{"compound": "GaAl4P3As2", "space_group": "Imm2", "system": "(100) surface, 5.9 Å film", "method": "PBE", "γ_surf [J/m^2]": 0.83}
{"compound": "(101̄0)-oriented Ti₂NbAl₃ surface", "space_group": "P3̄m1, no. 164", "system": "film thickness 15.6 Å", "method": "LDA", "near-Fermi-level density of states (DOS, window half-width ≈ 0.2 eV) [states/eV per atom]": 0.793}
{"compound": "(0 0 1)-oriented orthorhombic NiGe surface", "system": "film thickness 8.5 Å", "method": "PBE", "work function φ [eV]": 4.47}
{"compound": "(112̄0)-oriented CuFeOSe surface", "space_group": "P3m1, no. 156", "system": "film thickness 5.2 Å", "method": "revPBE", "remark": "not the ground state", "electron affinity (EA) [eV]": 4.61}
{"compound": "Au", "space_group": "Fm-3m", "method": "PET-MAD-S 1.6 (machine-learned potential)", "cell volume per atom [Å³/atom]": 17.8, "observed": "volume 16.88 Å³/atom (293 K, diffraction)"}
{"compound": "CrOBr", "space_group": "Pmmn, no. 59", "method": "rev-vdW-DF2", "lattice parameter a [Å]": 3.286, "b [Å]": 3.852, "c [Å]": 8.237, "theoretical density [g cm⁻³]": 4.711, "mean nearest-neighbor separation [Å]": 2.140, "average interlayer spacing [Å]": 8.237, "observed": "a = 3.232, b = 3.863, c = 8.36 Å (diffraction, on the paper's own axes)"}
{"compound": "Ba₂MnMoO₆", "space_group": "I4/mmm, no. 139", "system": "neutral native Mo interstitial, periodic cell with 30 atoms", "method": "PBE", "remark": "doubtful: the moment doesn't fit the electron count, so bands are partly filled on this k-mesh", "total spin moment per cell [μB]": 12.77, "largest local spin magnetic moment μ_spin [μB]": 4.237}
{"compound": "TiPtSeS₂Te", "system": "two-dimensional structure", "method": "PBEsol", "E_form [eV atom⁻¹]": -0.73}
{"compound": "ilmenite-type MnSnO3", "space_group": "R-3", "system": "neutral Sn-on-Mn antisite, 40-atom cell", "method": "vdW-DF-C09", "total spin moment per cell [μB]": 5, "largest local spin magnetic moment μ_spin [μB]": 4.507}
{"compound": "MnP-type PdSi", "space_group": "Pnma, no. 62", "method": "PBEsol", "near-Fermi-level density of states (DOS, window half-width ≈ 0.4 eV) [states/eV per atom]": 0.259}
{"compound": "(0 1 0)-oriented Ta₂W₃ surface", "space_group": "Fmmm, no. 69", "system": "film thickness 4.6 Å", "method": "PET-OMat-S (machine-learned potential)", "γ_surf [J/m^2]": 2.77}
{"compound": "MnPtSeS₃", "system": "two-dimensional structure", "method": "WC", "remark": "doubtful: it includes the strain energy of another functional's geometry", "alloy formation energy referenced to the corresponding MnPtS₄ and MnPtSe₄ sheets [meV/atom]": 2.822}
{"compound": "InTe", "space_group": "R3m", "system": "sheet, 1 layer", "method": "MACE-MPA-0+D3(BJ) (machine-learned potential)", "cleavage energy [J/m^2]": 0.29}
{"compound": "(1 1 0)-oriented Pb₂TeS surface", "space_group": "P4/mmm, no. 123", "system": "film thickness 12.6 Å", "method": "TPSS", "remark": "doubtful: it includes the strain energy of another functional's geometry", "γ_surf [J/m^2]": 0.06}
{"compound": "(101̄0)-oriented TiSiC₂ surface", "space_group": "P6₃mc, no. 186", "system": "film thickness 8.4 Å", "method": "LDA", "electron affinity (EA) [eV]": 4.57}
{"compound": "TiMoN2", "space_group": "P3m1", "system": "P substituting for N (site 4 of 4), 6.25% P", "method": "PBE", "lattice parameter a [Å]": 2.910, "c [Å]": 11.21, "mean distance between the dopant and its 6 nearest neighbours [Å]": 2.331, "lattice volume change on a per-atom basis [%]": 3.266}
{"compound": "PtNiAl₂", "space_group": "I4/mmm, no. 139", "system": "Au substituting for Pt, 1 out of 8", "method": "PBEsol", "energy of substitution [eV]": 1.42}
{"compound": "PdNi", "space_group": "C2/m, no. 12", "method": "MEAM (force field)", "G_Hill [GPa]": 61.66, "E_Hill [GPa]": 166.7, "isotropic Poisson ratio (VRH)": 0.352, "polycrystalline longitudinal sound velocity [km/s]": 5.074, "transverse elastic wave velocity in the polycrystal [km/s]": 2.425, "Debye temperature from elastic constants [K]": 344.7}
{"compound": "PtNi3", "space_group": "P4/mmm", "system": "(110) surface, 7.4 Å film", "method": "PBEsol", "magnetization M [μ_B/atom]": 0.58}
{"compound": "Zr₂Ga", "space_group": "I4/mcm, no. 140", "method": "PBEsol", "near-Fermi-level density of states (DOS, window half-width ≈ 0.4 eV) [states/eV per atom]": 0.977}
{"compound": "Tl₂AgTiF₆", "space_group": "Fm3̄m, no. 225", "method": "RPBE", "remark": "doubtful", "near-Fermi-level density of states (DOS, window half-width ≈ 0.4 eV) [states/eV per atom]": 0.489}
{"compound": "SrCaSi", "space_group": "Pnma, no. 62", "system": "As substituting for Si, with 25% arsenic", "method": "r²SCAN", "remark": "doubtful", "total spin moment per cell [μB]": 0.008, "largest local spin magnetic moment μ_spin [μB]": 0.000}
{"compound": "(0 1 0)-oriented Pb₅SSe₂Te₂ surface", "space_group": "R3m, no. 160", "system": "film thickness 6.6 Å", "method": "LDA", "electron affinity (EA) [eV]": 4.33}
{"compound": "(1 1 1)-oriented face-centered cubic Co surface", "system": "film thickness 12.2 Å", "method": "optB88-vdW", "work function φ [eV]": 4.98, "observed": "Co (fcc, Fm-3m): work function 5 eV"}
{"compound": "RbCuBr3", "space_group": "Pbcn", "method": "LDA", "remark": "not the ground state", "magnetization M [μ_B/atom]": 0.00}
{"compound": "Cd₃CoSe₂S₂", "space_group": "Amm2, no. 38", "method": "RPBE", "remark": "doubtful: it includes the strain energy of another functional's geometry", "E_form [eV atom⁻¹]": -0.44}
{"compound": "TaNbC2", "space_group": "P4/mmm", "method": "PBE", "cell volume per atom [Å³/atom]": 11.2}
{"compound": "L12 AuCu3", "space_group": "Pm-3m", "system": "(111) surface, 4.4 Å film", "method": "PBE+D3(BJ)", "remark": "doubtful", "near-Fermi-level density of states (DOS, window half-width ≈ 0.2 eV) [states/eV per atom]": 0.328}
{"compound": "rutile-type ZrO2", "space_group": "P42/mnm", "system": "(001) surface, 8.1 Å film", "method": "LDA", "remark": "doubtful: it includes the strain energy of another functional's geometry", "γ_surf [J/m^2]": 2.17, "observed": "ZrO2 (monoclinic, P21/c): mean surface energy 2.9 J/m² (surface enthalpy, hydrated surface, averaged over facets, calorimetry on nanoparticles)"}
{"compound": "InGaSeTe", "space_group": "P3m1, no. 156", "method": "PBE+D3(BJ)", "cell volume per atom [Å³/atom]": 29.7}
{"compound": "(112̄0)-oriented AgCuCl₂ surface", "space_group": "P3m1, no. 156", "system": "film thickness 5.9 Å", "method": "PBEsol", "remark": "doubtful: it includes the strain energy of another functional's geometry", "γ_surf [J/m^2]": 0.02}
{"compound": "WHfS₂Te₂", "space_group": "P6̄m2, no. 187", "system": "Cl substituting for Te, 1 out of 8", "method": "PBE", "remark": "doubtful: it includes the strain energy of another functional's geometry", "energy of substitution [eV]": -1.97}